Computed values

DFT (PBEsol) predicts that CaZn₂P₂ (P3̄m1) (uniaxial strain ∥ [0001]: -3%) has an a-axis length of 4.010 angstrom, a c-axis length of 6.531 angstrom, a crystal density of 4.251 g/cm³, a nearest-neighbor distance averaged over all atoms of 2.505 angstrom, a d_min(Zn–first shell) of 2.415 angstrom and a distance from zinc to the furthest atom in its first coordination sphere of 2.464 angstrom. In experiments on unstrained CaZn2P2 (trigonal P-3m1 Zintl phase), a = 4.038, c = 6.836 Å (powder X-ray diffraction refinement). DFT-LDA gives Al₃AsSb₂ (P3m1) ((112̄0) plane strained biaxially by +3%) an elastic strain energy of 18.39 meV per atom and a mean in-plane stress (negative in compression) of 3.609 GPa. DFT-LDA predicts that Li3Mg (Fm-3m) has a frequency of the lowest Γ-point optical mode (negative values denote imaginary frequencies) of 230.0 cm^-1. WC predicts that Zn₂AsI (R3m) ((0001) plane strained biaxially by +2%) has an elastic strain energy of 7.391 meV per atom and a mean in-plane stress (negative in compression) of 2.135 GPa. DFT (PBEsol) gives Ca2AsBr (P-6m2) a frequency of the lowest Γ-point optical mode (negative values denote imaginary frequencies) of 75.49 cm^-1. DFT (PBEsol) predicts that an ultrathin sheet of ordered W₀.₅Mo₀.₅O₃ (remark: doubtful) has an ionization energy of 8.08 eV. DFT (PBEsol) gives ordered Ga₀.₅Al₀.₅As₀.₂₅Sb₀.₇₅ (R3m) (remark: without LO-TO splitting) a highest optical phonon frequency at Γ of 350 cm^-1. DFT (PBEsol) gives CoNi₂TiAl₄ (Pmmm) (at the lattice parameters of CoNi₂CuAl₄) a mean density of states in a window of roughly ±0.2 eV centred on EF of 0.610 states/eV per atom.